Simulation summary

We ran RPBE on ordered ZnS₀.₇₅Te₀.₂₅(112̄0) surface [P3m1] (3.9 Å film) and found that its ionization potential is 5.81 eV.
We ran PBEsol on CdSiCTe(112̄0) surface [P3m1] (3.9 Å film) and found that its ionization potential is 5.27 eV.
We ran PET-MAD-S 1.6+D3(BJ) (machine-learned potential) on a freestanding sheet of InSbSeTe₂ [R3m] (2 layers) and found that its cleavage energy is 0.40 J/m2.
When chalcopyrite ZnSnP₂(110) surface [I4̄2d] (6.0 Å film) is calculated with vdW-DF-cx, the surface energy is 0.96 J/m2.
We ran rev-vdW-DF2 on α-SnO (remark: doubtful: it includes the strain energy of another functional's geometry) and found that its formation energy is -1.49 eV/atom. As measured, SnO (P4/nmm) has a formation enthalpy of -285.8 kJ/mol (romarchite).
We ran revPBE on ordered Zr₀.₅Ti₀.₅Si₀.₅Ge₀.₅(010) surface [P2₁/m] (7.4 Å film) (remark: doubtful: it includes the strain energy of another functional's geometry) and found that its surface energy is 1.48 J/m2.
We ran r²SCAN on ordered InP₀.₂As₀.₈ [Cm] and found that its lattice constant a is 7.430 Å, its lattice constant b is 4.291 Å and its lattice constant c is 17.68 Å.
We ran PBEsol on V substituting for Ge in SnGeO4 [Cmmm] (1 in 4) and found that its theoretical widest gap near the Fermi level is 0.725 eV and its theoretical gap between filled and empty levels is 0.534 eV.
We ran PBE on In substituting for Cd (site 3 of 3) in ordered Cd₀.₆Hg₀.₄Te [Cm] (1 in 9) (remark: doubtful) and found that its substitution energy is 0.56 eV.
We ran WC on Hf₂Si(100) surface [I4/mcm] (12.9 Å film) (remark: doubtful: it includes the strain energy of another functional's geometry) and found that its surface energy is 2.95 J/m2.
We ran PBE on D023 ZrAl₃ (remark: doubtful: it relaxed to a cell whose proportions differ from the given one's by over 8%) and found that its volume is 17.4 Å³/atom. In the lab, it shows a volume of 17.28 Å³/atom (diffraction).
We ran PBEsol on the (111) surface of MnCo3 [Pm-3m] (3.9 Å film) (remark: doubtful) and found that its mean distance to the nearest neighbour is 2.290 Å, its distance between the film's outermost nuclei is 1.894 Å and its shortest distance between two atoms is 2.290 Å.
We ran revTPSS on Ga substituting for Si (next to 3 Ge, 2 Si and 5 W) in ordered WGe₀.₅Si₁.₅ [Fdd2] (1 in 12) and found that its density of states within about 0.4 eV of the Fermi level is 0.187 states/eV per atom.
We ran PBE+D3(BJ) on a sheet of SbVC2 [R3m] (1 layer) and found that its formation energy is 0.84 eV/atom.
When LiZn [Cmmm] is calculated with PBE, the volume is 14.7 Å³/atom. In experiments on LiZn (Fd-3m), the volume is 15.14 Å³/atom (diffraction).
We ran PBEsol on the (11-20) surface of CrMnTe2 [R3m] (4.4 Å film) and found that its density of states within about 0.2 eV of the Fermi level is 0.581 states/eV per atom, its spin polarisation near the Fermi level is 98.55 % and its largest spin moment on one atom is 4.699 μB.